Calculated properties

compound, space group, system, measured, method, result
IrPd3GeSi3, #6, -, -, SevenNet-0 (machine-learned potential), formation energy -0.55 eV per atom
IrCu3, #65, -, -, r²SCAN, lattice constant a 2.678 Å; lattice constant b 4.410 Å; lattice constant c 8.567 Å; density 12.56 g/cm³; mean distance to the nearest neighbour 2.483 Å; shortest distance from Ir to its first shell of neighbours 2.580 Å
ordered Ge0.5Si0.5O2, #187, -, -, HSE06, calculated smallest direct gap 6.332 eV
NiAsSe, #198, P = 4 GPa, -, PBE, calculated band gap 0.00 eV
ordered Mg0.5Zn0.5SiN2, #7, -, -, PBE, shortest distance from Mg to its first shell of neighbours 2.074 Å; longest distance from Mg to its first shell of neighbours 2.124 Å
TaNbO5, #31, "(001) biaxial strain, ε = -3%", -, LDA, lattice constant a 3.697 Å; lattice constant b 3.752 Å; lattice constant c 13.24 Å; density 6.402 g/cm³; mean distance to the nearest neighbour 1.889 Å; shortest distance from Nb to its first shell of neighbours 1.840 Å
GeTiO4, #65, -, -, LDA+U, lowest optical phonon at the zone centre (negative if imaginary) 137.6 cm⁻¹
Nd2CuO4, #139, -, "ordered moment 1.3 μB (for Nd, roughly, at 0.4 K, by neutron scattering, on a single crystal)", r²SCAN, largest spin moment on one atom 2.895 μB
Ta4CrC5, #166, "(10-10)-plane biaxial strain: -1.5%, cell clamped out of plane", -, PBEsol, calculated band gap 0.00 eV
MnNiAl2, P4/mmm, -, -, PBE, lattice constant a 2.801 Å; lattice constant c 6.419 Å; density 5.525 g/cm³; mean distance to the nearest neighbour 2.526 Å
ZnS, #156, uniaxially strained by +2.4% along [1-100], "unstrained ZnS (β, zincblende, F-43m): band gap 3.84 eV", HSE06@PBE, calculated band gap 3.21 eV
Li2PtF6, #136, "(001) biaxial strain, ε = +3%", "unstrained Li2PtF6 (P42/mnm): refractive index 1.566 (single crystal, least principal value)", PBEsol, lowest optical phonon at the zone centre (negative if imaginary) 62.47 cm⁻¹; mean electronic relative permittivity 2.635; long-wavelength refractive index (mean over directions) 1.623; birefringence (extraordinary less ordinary index) 0.056